DFT results

* SnPtO4, neutral O vacancy (next to 2 Pt and 1 Sn) in a sheet, 36-atom cell: MS-B86bl calculated maximum gap around the Fermi energy 1.578 eV, calculated energy separation between the highest filled and lowest empty states 1.578 eV
* ilmenite-type ZnSiO3 [R-3], germanium incorporated on the silicon sublattice, with 12.5% germanium: HSE06 calculated maximum gap around the Fermi energy 5.700 eV, calculated energy separation between the highest filled and lowest empty states 5.700 eV
* Fe2P2O7 [C2/m], silicon incorporated on the phosphorus sublattice, 1 of 6 replaced: HISS (remark: doubtful: the cells may differ in a second way, such as a distortion that only some of them made, so their differences needn't come from the stated change) calculated maximum gap around the Fermi energy 2.732 eV, calculated energy separation between the highest filled and lowest empty states 0.459 eV
* TaCoCuAl [F-43m], rhodium incorporated on the cobalt sublattice, 1 of 8 replaced: PBEsol0 calculated maximum gap around the Fermi energy 0.953 eV, calculated energy separation between the highest filled and lowest empty states 0.953 eV
* Rb2N3I [P4/mbm], As substituting for N (5-fold site), 1 in 12: HSE06 calculated maximum gap around the Fermi energy 3.427 eV, calculated energy separation between the highest filled and lowest empty states 3.427 eV
* CdZnTe2 [R3m]: r²SCAN0 calculated maximum gap around the Fermi energy 2.649 eV, calculated energy separation between the highest filled and lowest empty states 2.649 eV
* anorpiment (As2S3), silicon incorporated on the arsenic sublattice (site 1 of 4), 1 of 16 replaced: B3LYP calculated maximum gap around the Fermi energy 1.873 eV, calculated energy separation between the highest filled and lowest empty states 1.873 eV, net μ_spin per cell 1 μB, largest single-site spin moment (m_max) 0.251 μB [measured: undoped As2S3 (monoclinic alpha (orpiment), P21/c): band gap = 2.7 eV (optical absorption)]
* Sn2PtS3Se3 [P3m1], tellurium incorporated on the selenium sublattice (site 1 of 3), 1 of 12 replaced: HISS calculated maximum gap around the Fermi energy 0.915 eV, calculated energy separation between the highest filled and lowest empty states 0.915 eV
* ScAlO3 perovskite [Pnma], Se substituting for O (site 2 of 2), 1 in 24: LDA calculated maximum gap around the Fermi energy 3.547 eV, calculated energy separation between the highest filled and lowest empty states 3.547 eV
* SrH2S2 [P-3m1], neutral hydrogen monovacancy, periodic cell with 45 atoms: rVV10 calculated maximum gap around the Fermi energy 2.818 eV, calculated energy separation between the highest filled and lowest empty states 0.222 eV
* WMoSe2Te2 [Pmm2], Sb substituting for Te (next to 3 W), 1 in 8: HSE06+D3(BJ) calculated maximum gap around the Fermi energy 0.778 eV, calculated energy separation between the highest filled and lowest empty states 0.000 eV
* Nb2Co2GaBi [I-42d], neutral Co vacancy, 24-atom cell: r²SCAN+rVV10 calculated maximum gap around the Fermi energy 0.568 eV, calculated energy separation between the highest filled and lowest empty states 0.000 eV
* WZ InP, tantalum incorporated on the indium sublattice, 1 of 18 replaced: HSE06 calculated maximum gap around the Fermi energy 0.697 eV, calculated energy separation between the highest filled and lowest empty states 0.550 eV, net μ_spin per cell 2 μB, largest single-site spin moment (m_max) 1.023 μB [measured: InP (P63mc): band gap = 1.42 eV (nanostructure, 300 K, photoluminescence)]
* stannite Cu2CdSiTe4: DD-r²SCANH calculated maximum gap around the Fermi energy 1.232 eV, calculated energy separation between the highest filled and lowest empty states 1.232 eV
* Hf2TiGeO8 [P2/m], neutral O vacancy (next to 2 Ge and 1 Hf), 24-atom cell: HSE06 calculated maximum gap around the Fermi energy 1.760 eV, calculated energy separation between the highest filled and lowest empty states 1.181 eV
* NaAu3HfTe4 [P-43m], neutral sodium monovacancy, periodic cell with 36 atoms: HSE06 calculated maximum gap around the Fermi energy 1.346 eV, calculated energy separation between the highest filled and lowest empty states 0.000 eV
* CdZn5SeTe5 [P3m1], iodine incorporated on the selenium sublattice, 1 of 4 replaced: LDA (remark: doubtful) calculated maximum gap around the Fermi energy 0.574 eV
* Mg2CdZnSe4 [P3m1]: HISS calculated maximum gap around the Fermi energy 2.742 eV, calculated energy separation between the highest filled and lowest empty states 2.742 eV
* kosmochlor (NaCrSi2O6): DD-r²SCANH calculated maximum gap around the Fermi energy 6.726 eV, calculated energy separation between the highest filled and lowest empty states 6.726 eV, largest single-site spin moment (m_max) 2.607 μB [measured: ordered moment = 2.3 μB (for Cr)]
* thortveitite (Sc2Si2O7), erbium incorporated on the scandium sublattice, 1 of 8 replaced: HSE12s (remark: doubtful) calculated maximum gap around the Fermi energy 6.998 eV
* NiO [R-3m], tellurium incorporated on the nickel sublattice, 1 of 14 replaced: DD-RSH-CAM calculated maximum gap around the Fermi energy 1.996 eV, net μ_spin per cell 2 μB, largest single-site spin moment (m_max) 1.806 μB [measured: undoped NiO (R-3m): band gap = 4.0 eV (powder, O K-edge x-ray emission and absorption)]
* NaAgV2O4F4 [P2/c], Zr substituting for V, 1 in 8: r2SCAN calculated maximum gap around the Fermi energy 1.127 eV, calculated energy separation between the highest filled and lowest empty states 0.405 eV
* InAlAsSb [Pmn21]: HSE06 calculated maximum gap around the Fermi energy 1.047 eV, calculated energy separation between the highest filled and lowest empty states 1.047 eV
* SrScAgSSe2 [Cmcm], neutral Se-on-Ag antisite, 36-atom cell: HSE06 calculated maximum gap around the Fermi energy 0.985 eV, calculated energy separation between the highest filled and lowest empty states 0.559 eV, net μ_spin per cell 1 μB, largest single-site spin moment (m_max) 0.211 μB